First-principles data

| Compound | Symmetry | Case | Theory | Remark | Result | experiment |
|---|---|---|---|---|---|---|
| Li2In2SeS3 | No. 5 | - | DFT (PBEsol) | - | effective mass of electrons 0.26 m_0 | - |
| Ru5Ni3Ge4 | No. 25 | in the unit cell of Co5Ni3Ge4 | DFT (PBEsol) | - | average nearest-neighbor distance 2.309 Å; first-shell ⟨d⟩ at the Ru site 2.551 Å | - |
| Ti4CN3 | No. 221 | P = 7.5 GPa | revPBE | - | near-Fermi-level density of states (DOS, window half-width ≈ 0.2 eV) 0.378 states/eV per atom | - |
| InGa2Al3P6 | No. 157 | - | DFT (r2SCAN) | - | transverse elastic wave velocity in the polycrystal 3.795 km/s; θ_D from the mean sound velocity 453.6 K | - |
| TiMoS3Se | No. 156 | - | DFT (PBE) | doubtful: it includes the strain energy of another functional's geometry | formation energy per atom -1.0 eV/atom | - |
| GeBr4 | P21/c | at 2 GPa | r2SCAN+D3(BJ) | - | a-axis length 9.592 Å; lattice parameter b 6.440 Å; length of lattice vector c 9.678 Å; density 4.448 g/cm^3; average nearest-neighbor distance 2.273 Å; shortest Br–X distance (X in the first shell) 2.270 Å | GeBr4 (P21/c): a = 10.183, b = 6.779, c = 10.292 Å (single crystal, 93 K, single-crystal X-ray diffraction, on the paper's own axes) |
| tetragonal YOCl | No. 129 | -1.5% biaxial strain parallel to (001) | HSE06@PBE | - | calculated E_g (direct) 6.469 eV | - |
| W3Ge2Si4 | No. 42 | under uniaxial strain of +1.2% in the [010] direction | DFT (PBEsol) | - | longest W–X distance (X = first-shell neighbor) 2.700 Å; ⟨ε_⊥⟩ -0.159 % | - |
| TaW | Cmmm | -1.5% uniaxial strain along [001] | EAM (force field) | - | elastic strain energy 3.427 meV/atom; uniaxial normal stress (compression negative) -4.332 GPa | - |
| PtPdSi2 | Pmc21 | +3% biaxial strain in the (001) plane | DFT (PBEsol) | - | longest Pt–X distance (X = first-shell neighbor) 2.996 Å; (001) out-of-plane strain -2.415 % | - |
| InSbAlAs3 | No. 44 | - | DFT (r2SCAN) | - | atomic volume 28 Å³/atom | - |
| Na2H6SeSO10 | No. 1 | - | DFT (PBEsol) | - | ε_s 6 | - |
| rutile-type SiO2 | - | - | MACE-MPA-0 (machine-learned potential) | - | atomic volume 8 Å³/atom | volume 7.76 Å³/atom (diffraction) |
| β-NiZn | Pm-3m | - | DFT (PBE) | - | atomic volume 12 Å³/atom | volume 12.30 Å³/atom (diffraction) |
| Sr3Zr2TiO9 | Cmmm | - | DFT (PBEsol) | - | formation energy per atom -3.3 eV/atom | - |
| WS3 | No. 129 | - | HSE03 | - | calculated E_g 0.0 eV | - |
| InGaO3 | No. 161 | +2% biaxial strain parallel to (10-10) | PBE+D4 | - | calculated E_g (direct) 1.559 eV | unstrained InGaO3 (β-Ga2O3 type, C2/m): band gap 3.3 eV (approximate) |
| BaSrHfPbO6 | No. 216 | - | DFT (r2SCAN) | - | density 7.947 g/cm^3; average nearest-neighbor distance 2.244 Å; a-axis length 8.390 Å; average of the 6 shortest interatomic distances from the Pb site 2.144 Å | - |
| Y3Sc2InN6 | Cm | -1.5% biaxial strain in the (010) plane | DFT (LDA) | - | calculated E_g (direct) 0.820 eV | - |
| TaVTe2 | No. 166 | - | TPSS | - | calculated E_g 0.0 eV | - |
| Cs2HgBr4 | No. 4 | - | DFT (r2SCAN) | - | calculated E_g (direct) 2.897 eV | - |
| PbAl2SnO6 | No. 121 | - | DFT (r2SCAN) | doubtful | hole effective mass (harmonic mean over directions) 0.808 m_0 | - |
| Fe2Co | No. 69 | - | optB86b-vdW | - | magnetic moment 2.2 Bohr magnetons per atom | - |
| V2H | No. 141 | - | DFT (PBEsol) | - | near-Fermi-level density of states (DOS, window half-width ≈ 0.4 eV) 0.713 states/eV per atom | - |
| Bi2STe2 | No. 160 | - | PBE+D3(BJ) | - | atomic volume 30 Å³/atom | Bi2STe2 (R-3m): volume 32.48 Å³/atom (diffraction) |
| TiMo3Te8 | No. 187 | - | optB88-vdW | - | near-Fermi-level density of states (DOS, window half-width ≈ 0.4 eV) 0.266 states/eV per atom | - |
| MnCoNi6 | No. 123 | - | MEAM (force field) | - | C44 111.2 GPa | - |
| GeBi2Se2Te2 | No. 25 | - | optB88-vdW | - | formation energy per atom -0.1 eV/atom | - |
| Cd2LaTaN4 | No. 119 | P = 6 GPa | DFT (LDA) | - | near-Fermi-level density of states (DOS, window half-width ≈ 0.2 eV) 0.076 states/eV per atom | - |
| TiMoS3 | No. 11 | -2.25% (001) biaxial strain, out-of-plane dimension fixed | DFT (r2SCAN) | - | average nearest-neighbor distance 2.376 Å; shortest Mo–X distance (X in the first shell) 2.336 Å; longest Mo–X distance (X = first-shell neighbor) 2.769 Å | - |
| CeAsP | No. 129 | - | DFT (r2SCAN) | doubtful | near-Fermi-level density of states (DOS, window half-width ≈ 0.2 eV) 0.450 states/eV per atom | - |
| Sc2AlN3 | No. 164 | uniaxially strained by +2.4% along [0001], zero transverse strain | SevenNet-0 (machine-learned potential) | - | elastic strain energy 7.902 meV/atom; uniaxial normal stress (compression negative) 9.956 GPa | - |